Calculated properties

formula	symmetry	system	functional	remark	calculated band gap [eV]	experiment
monoclinic C3H9ClSn	#11	-	r2SCAN+D3(BJ)	-	5.19	-
monoclinic Ca2PdRh3Ge2P2	#5	-	GGA-PBEsol	-	0.00	-
rhombohedral Cd4Mg3S2Se5	#160	-	r²SCAN	-	0.55	-
tetragonal TiAl2	#141	pressure: 10 GPa	vdW-DF-cx	-	0.00	-
trigonal BiSbSe2Te	#156	-	HSE12	-	0.96	BiSbSe2Te (tetradymite solid solution, R-3m): band gap 0.3 eV (77 K, scanning tunneling spectroscopy)
hexagonal Zr6SiP2	#189	-	HSE06	-	0.00	-
orthorhombic Ga4CO4	#36	same cell size and shape as Al4CO4	HSE06@PBE	-	4.61	-
orthorhombic Au2AlGaSe4	#23	same cell size and shape as Au2AlGaS4	GW (G0W0 from HSE06)	-	1.07	-
tetragonal Na2La2BiCl5	#139	-	rev-vdW-DF2	doubtful: the gap is so narrow that the bands may be crossed or inverted	0.09	-
orthorhombic TaPt3	#59	same cell size and shape as TaAu3	r²SCAN	-	0.00	-
monoclinic Na2CdSiSe3Te	#8	pressure: 0.5 GPa	HSE06	-	1.89	-
Ga7AlTe2Se6	P3m1	-1% uniaxial strain along [1-100]	HSE06+D3(BJ)	-	1.48	-